| Formula | Symmetry | System | lab value | Method | Remark | Result |
|---|---|---|---|---|---|---|
| tetragonal As2 In3 Na1 Se2 | P-4m2, tetragonal | on the lattice of CuIn3As2Se2 | - | SG4 | - | hole effective mass (harmonic mean over directions) 0.209 m_e |
| orthorhombic Co6 Mo1 Ti5 | Cmmm, orthorhombic | - | - | DFT-PBEsol | - | E_form -0.30 eV/atom |
| triclinic C17H22O5S | P1, triclinic | at 1.5 GPa | C17H22O5S (P1): a = 7.61, b = 8.278, c = 8.347 Å (single crystal, 100 K, single-crystal X-ray diffraction, on the paper's own axes) | rVV10 | - | a-axis length 7.235 Å; b lattice parameter 7.871 Å; c-axis length 8.212 Å; crystal density 1.529 g/cm^3; mean NN distance 1.160 Å; shortest S–neighbor distance in the first coordination shell 1.839 Å |
| rhombohedral As1 Bi3 Te6 | R3m, rhombohedral | - | - | DFT (LDA) | doubtful: the gap is so narrow that the bands may be inverted | effective mass of electrons 0.10 m_e |
| rhombohedral Ge1 Ni3 Pd1 Si3 | R3, rhombohedral | - | - | RPA@r2SCAN | - | E_form -0.20 eV/atom |
| Sc2NiIn8 | P4/mmm | - | - | MACE-MPA-0 (machine-learned potential) | - | minimum optical phonon frequency ω_min at the Γ point (imaginary modes negative) 45.35 1/cm |
| rhombohedral C1 Cl2 Lu2 | R-3m, rhombohedral | +2% uniaxial strain along [1-100], other dimensions held | - | HSE06+D3(BJ) | - | calculated band-gap energy 1.73 eV |
| CrAu4 | I4/m | - | ordered moment = 3.2 μB (Au4X structure, for Cr, literature magnetic measurement) | DFT (LDA) | - | average DOS within approximately ±0.2 eV of the Fermi level 0.510 states/eV per atom; DOS spin polarization near EF 32.80 %; maximum local spin moment 3.419 Bohr magnetons |
| tetragonal Ca2 Ge2 O7 Zn1 | P-421m, tetragonal | - | - | sX-LDA | - | calculated direct gap Eg,dir 4.746 eV |
| tetragonal Br2 Cr1 F1 Ga1 | P4/mmm, tetragonal | spins alternating (110) planes | - | DFT-HSE06 | - | maximum local spin moment 3.628 Bohr magnetons |
| tetragonal Au1 Cu2 Ge1 Te4 | I-42m, tetragonal | - | - | DFT-r2SCAN | - | average DOS within approximately ±0.2 eV of the Fermi level 0.450 states/eV per atom |
| tetragonal Co2 Rb1 Se2 | I4/mmm, tetragonal | on the lattice of CsCo2Se2 | - | PBEsol+SOC | - | magnetic moment per atom 0.39 Bohr magnetons per atom |
| Mn2HfMoO8 | Cmmm | - | - | DFT-HSE06 | - | magnetic moment per atom 0.67 Bohr magnetons per atom |
| monoclinic Cd1 I6 Mg2 | C2/m, monoclinic | - | - | r2SCAN+D3(BJ) | - | effective mass of electrons 0.77 m_e |
| monoclinic Cr1 I6 Mn2 | C2/m, monoclinic | - | - | vdW-DF | - | magnetic moment per atom 1.56 Bohr magnetons per atom |
| I1 N1 W1 | - | 2D sheet | - | DFT-HSE06 | - | workfunction 3.37 eV |